DFT results

r²SCAN gives Ba2 Ga1 O2 Pd1 (space group P4/nmm) a formation energy from the elements of -2.00 eV per atom.

r²SCAN predicts that δ′-Ti2N (space group I41/amd) has a mass per unit volume of 4.83 g/cc, an energy relative to competing phases of 16 meV/atom, a cohesive energy of 6.16 eV per atom and a Fermi-level density of states of 0.41 per eV per atom. Measurements on Ti2N (P42/mnm) find a density of 4.91 g/cm³ (X-ray density).

r²SCAN predicts that the Al3 Ca1 N5 Si1 (101) surface (space group P21) has a surface energy σ of 1.84 J/m².

r²SCAN gives Al2 Ba1 Mg2 N4 (space group P4/m) a theoretical electronic band gap of 2.46 eV.

r²SCANh gives Ag23 As7 B1 S32 Sb1 (space group Cm) a mass per unit volume of 4.77 g/cc and an energy relative to competing phases of 21 meV/atom.

r²SCAN+rVV10 predicts that DyInS2 (space group R-3m) has a mass per unit volume of 5.64 g/cc and an energy relative to competing phases of 72 meV/atom.

r²SCAN predicts that Ba3 Ir1 O6 (space group R-3c) has a formation energy from the elements of -2.23 eV per atom.

r²SCAN predicts that Ca2ScOsO6 (space group P21/c) has a mass per unit volume of 5.73 g/cc, an energy relative to competing phases of -36 meV/atom and a cohesive energy of 6.12 eV per atom.

r²SCAN predicts that CsHf3N4 (space group P-6m2) has a mass per unit volume of 10.52 g/cc, an energy relative to competing phases of 122 meV/atom, a cohesive energy of 6.38 eV per atom and a Fermi-level density of states of 0.11 per eV per atom.

r²SCAN+rVV10 gives Ag1 Cs1 S2 Te1 U1 (space group Cmcm) a Wulff-averaged surface energy of 0.41 J/m², a fraction of the Wulff shape covered by the predominant {hkl} family of 32 %, a flatness of the equilibrium crystal habit of 1.55, an elongation of the Wulff polyhedron of 1.02, a sphericity of the Wulff shape of 0.89 and a ΔEf (5 nm particle) of -1.132 eV per atom.

r²SCAN+rVV10 predicts that Ge4 S6 Si1 (space group Cc) has an average volume per atom of 23.7 Å^3/atom.

HSE06 predicts that O8 Tl3 W2 (space group R-3m) has a theoretical smallest valence-to-conduction band separation at the same k-point of 1.07 eV.

r²SCAN gives O7 Rb1 Tl3 V2 (space group P3m1) a formation energy from the elements of -1.99 eV per atom.

r²SCAN+rVV10 gives Cs2 H6 Na1 Sc1 (space group Fm-3m) a theoretical electronic band gap of 3.27 eV.

r²SCAN+rVV10 predicts that β-silver aluminum oxide has a theoretical electronic band gap of 1.24 eV. Experiment gives it a band gap of 2.95 eV (powder).

MS2 predicts that Ca4 O12 Sn3 Ti1 (space group R-3) has a formation energy from the elements of -2.54 eV per atom.

QSGW predicts that Ba2 Hf1 O6 Sn1 (space group Fm-3m) has a theoretical electronic band gap of 7.31 eV.

r²SCAN gives the Ag1 Pt8 (2-1-11) surface (space group P-31m) a surface energy σ of 1.57 J/m².

r²SCAN gives Ga1 O6 Pa1 Sr2 (space group P21/c) (no spin) a formation energy from the elements of -3.19 eV per atom.

HSE06 predicts that LaHfTaO6 (space group P212121) has a formation energy from the elements of -3.45 eV per atom.

optB86b-vdW predicts that As1 Mo1 Te2 (space group P-3m1) has an average volume per atom of 25.3 Å^3/atom.

r²SCAN+D4 gives Ta3Nb2O11ClF (space group Cmcm) an exfoliation energy per unit area of 8.4 meV/Å^2.

r²SCAN+rVV10 predicts that the ordered In0.5Al0.5S (110) surface (space group I4/mcm) has a valence band maximum below the vacuum level of 5.16 eV.

r²SCAN+U gives vanadium dioxide(M1) a relative volume change on filling with lithium of 9.1 %, an average lithium insertion voltage of 2.33 V, an energy above competing phases after full Li insertion of 73 meV/atom, a lithium atoms accommodated per host formula unit of 0.5 and an avg. E_bind per interstitial Li atom of 2.33 eV.

r²SCAN predicts that N5 Tb4 Zr2 (space group P-3m1) (remark: 4f moments left out) has a largest site-resolved magnetic moment of 0.09 μB, a magnetic polarization J of 0.00 T, an absolute spin polarisation at the Fermi level of 0.00 % and a lowest energy among non-FM spin configurations, referenced to FM of -10 meV per magnetic atom.

PBEsol predicts that Hf3 Mg2 (space group P-3m1) has a formation energy from the elements of 0.05 eV per atom.

r²SCANh predicts that ZnUO4 (space group Cmmm) has a theoretical electronic band gap of 3.11 eV.

r²SCAN+rVV10 gives arsenopyrite-type RuSbS a theoretical electronic band gap of 1.07 eV.

a hydrogen-like model (on r²SCAN+rVV10's band mass) gives an Ag_Ba center in inverse perovskite Ba3GeO (space group Pnma) (remark: a hydrogen-like estimate) a depth of the deepest CTL from the closest band edge of 0.01 eV and an Ag acceptor binding energy measured from the VBM of 0.01 eV.

r²SCAN gives Er16 Pt42 Rh3 Ru3 (space group R3m) (remark: 4f moments left out; the magnetic order is undecided) a largest site-resolved magnetic moment of 0.65 μB, a magnetic polarization J of 0.03 T, an absolute spin polarisation at the Fermi level of 2 % and a lowest energy among non-FM spin configurations, referenced to FM of 1 meV per magnetic atom.

r²SCAN gives the (100) surface of HgTiTeO6 (space group Pna21) (remark: with the NH3 split) an Ead of NH3 on a metal(loid) cation of -1.42 eV and an adsorption energy difference (H2O minus NH3) at a metal or metalloid cation site of 0.57 eV.

r²SCAN predicts that Ge1 Si2 (space group Imma) has an energy relative to competing phases of 7 meV/atom.